According to PW91, Ag2InVO5 (P4mm) (remark: doubtful) has a DOS near EF (about ±0.2 eV) of 0.225 states/eV per atom.
According to GFN1-xTB (tight binding), Pb4SSe3 (P4/mmm) (-3% uniaxial strain along [001]) has a mean atomic volume of 24.5 A^3/atom.
According to LDA, CsPbBr2Cl (P4/mmm) has a lowest q = 0 optical phonon frequency ν_opt (minus sign if imaginary) of -46.31 1/cm.
At the PBE level, MnNiAs (P-62m) (at 6 GPa) shows a DOS near EF (about ±0.2 eV) of 0.757 states/eV per atom, a spin polarisation of the electronic states near the Fermi level of -46.95 % and a maximum spin magnetic moment on a single atom of 2.542 μB.
At the PBEsol level, MnCoAs (Pmm2) shows a total magnetic moment per atom of 0.99 μB per atom.
According to LDA, KSrCO3F (P-6m2) (uniaxial [0001] strain of +4.5%) has a calculated electronic band gap of 4.04 eV. Measurements on unstrained KSrCO3F (P-6m2) find an optical gap of 6.36 eV (single crystal, UV transmission cut-off wavelength).
At the PBEsol level, ordered Ba1.5Sr1.5MnN3 (P-6) (+4.5% (0001) biaxial strain) shows a unit-cell parameter a of 8.269 Å, a c-axis lattice parameter of 5.160 Å, a ρ_calc of 4.722 g/cm^3, a nearest-neighbor distance averaged over all atoms of 2.119 Å, a min. Mn–1NN distance of 1.697 Å and a maximum first-shell Mn–neighbour separation r_max of 1.723 Å.
According to PBE, LiCaAgAl (F-43m) (at 7.5 GPa) has a mean atomic volume of 17.7 A^3/atom.
At the PBE level, Hf2V (P-3m1) (-1% (0001) biaxial strain) shows a mean atomic volume of 19.5 A^3/atom.
According to HSE06@PBE, InAl2BP4 (P3m1) has a calculated lowest direct bandgap of 0.937 eV.
At the PBE level, Hf3Ti2N5 (R-3m) (-2.4% biaxial strain in the (0001) plane) shows a unit-cell parameter a of 3.073 Å, a c-axis lattice parameter of 38.82 Å, a ρ_calc of 11.00 g/cm^3, a nearest-neighbor distance averaged over all atoms of 2.181 Å, a min. Ti–1NN distance of 2.152 Å and a maximum first-shell Ti–neighbour separation r_max of 2.164 Å.
According to PBE, Mg5ZnO6 (C2/m) (-0.75% biaxial strain in the (010) plane) has a calculated electronic band gap of 3.55 eV.